CoAgCu [P3m1]
functional: PET-OMat-S (machine-learned potential)
remark: not the ground state
bulk modulus: 129 GPa

Ga4SnO8 [C2/m]
functional: GFN1-xTB (tight binding)
bulk modulus: 108 GPa

Zr<sub>3</sub>HfCa<sub>4</sub>S<sub>12</sub> [Pm, #6]
functional: MACE-MPA-0 (machine-learned potential)
bulk modulus: 52 GPa

In2Al5GaAs8 [Imm2]
functional: PET-OMat-S (machine-learned potential)
bulk modulus: 61 GPa

Ga4AsP3 [P-43m]
functional: GFN1-xTB (tight binding)
bulk modulus: 66 GPa

In<sub>2</sub>PN [P-4m2, #115]
functional: PET-MAD-S 1.6 (machine-learned potential)
bulk modulus: 91 GPa

Zn<sub>3</sub>Hg<sub>2</sub>S<sub>4</sub>Se [R3m, #160]
functional: PET-OMAD-S (machine-learned potential)
bulk modulus: 65 GPa

W<sub>2</sub>TaTi [P-3m1, #164]
functional: SevenNet-0 (machine-learned potential)
bulk modulus: 226 GPa

Na2BrCl [P4/mmm]
functional: MACE-MPA-0 (machine-learned potential)
bulk modulus: 21 GPa

CdTe (cadmium telluride)
functional: Stillinger-Weber (force field)
bulk modulus: 43 GPa
experiment: bulk modulus = 42 GPa (zincblende, powder, high-pressure XRD)

ZnCo<sub>2</sub>Fe [P4/mmm, #123]
functional: PET-OMat-S (machine-learned potential)
bulk modulus: 166 GPa

Sc<sub>2</sub>PCl<sub>3</sub> [P4/mmm, #123]
functional: PET-MAD-S 1.6 (machine-learned potential)
bulk modulus: 67 GPa